[BEEF-vdW] MoCo3 (space group R-3m) (remark: doubtful: it includes the strain energy of another functional's geometry): energy of formation = 0.00 eV/atom; vs observed: MoCo3 (P63/mmc): formation enthalpy = -21.2 kJ/mol (298 K, solid-electrolyte emf data)
[r2SCAN meta-GGA] Y2CS (space group R-3m): energy of formation = -1.60 eV/atom
[r2SCAN+D3(BJ)] C18H10Te2 (space group P2_1/c): energy of formation = 0.06 eV/atom
[r2SCAN meta-GGA] PbCdSnS3 (space group Imm2): energy of formation = -0.58 eV/atom
[DFT (PBEsol)] V3Ge (space group Cmcm): energy of formation = -0.32 eV/atom; vs observed: V3Ge (cubic, Pm-3n): formation enthalpy = -141.2 kJ/mol (298 K)
[PET-MAD-S 1.6 (machine-learned potential)] CsLaPbF6 (space group P321), P3 order with 40% unlike pairs: energy of formation = -3.51 eV/atom
[DFT-LDA] PbSn5Se6 (space group C2/m) (remark: doubtful: it includes the strain energy of another functional's geometry): energy of formation = -0.44 eV/atom
[WC] TlSe-type InGaSe2 (space group I4/mcm), started as P4/ncc: energy of formation = -0.54 eV/atom
[DFT (PBEsol)] MgSc2Se2Te2 (space group C2): energy of formation = -1.07 eV/atom
[HSE06 hybrid DFT] TaNi7 (space group P-6m2) (remark: doubtful: a missing or small moment may come from starting with too little spin, or none): energy of formation = 0.02 eV/atom
[LAK] Na2TlAsO4 (space group I-42m): energy of formation = -1.74 eV/atom
[r2SCAN meta-GGA] Pt2Ni9Ge (space group I4/mmm), I4/mmm order with 67% unlike pairs: energy of formation = -0.12 eV/atom
[optB88-vdW] Ti4PtS10 (space group C2/m) (remark: doubtful: it includes the strain energy of another functional's geometry): energy of formation = -1.40 eV/atom
[SevenNet-0 (machine-learned potential)] PtNi7Ge4 (space group P-3m1): energy of formation = -0.31 eV/atom
[r2SCAN meta-GGA] RuNi3Ti3Al (space group R3m): energy of formation = -0.33 eV/atom
[HSE06 hybrid DFT] Nb4WCr3N4 (space group Amm2): energy of formation = -0.60 eV/atom
[MACE-MPA-0 (machine-learned potential)] Ba3C (space group Cmme) (remark: doubtful: it relaxed to a cell whose proportions differ from the given one's by over 8%): energy of formation = 0.50 eV/atom
[DFT (PBEsol)] V2MoC2 (space group Cmc21): energy of formation = -0.43 eV/atom
[PET-OMat-S (machine-learned potential)] SrCaTe4 (space group P4/nbm): energy of formation = -1.10 eV/atom
[HSE06 hybrid DFT] Zr3VMoC5 (space group Cm): energy of formation = -0.60 eV/atom
[HSE06 hybrid DFT] Ti8Cr (space group I4/mmm) (remark: doubtful: it includes the strain energy of another functional's geometry): energy of formation = 0.28 eV/atom
[DFT-LDA] ZrTi3Co2Ge2 (space group Pm) (remark: doubtful: it includes the strain energy of another functional's geometry): energy of formation = -0.59 eV/atom
[DFT-LDA] HfPdNi2Si4 (space group Pm) (remark: doubtful: it includes the strain energy of another functional's geometry): energy of formation = -0.54 eV/atom
[DFT (PBEsol)] Fe2Al3Ga (space group C2): energy of formation = -0.30 eV/atom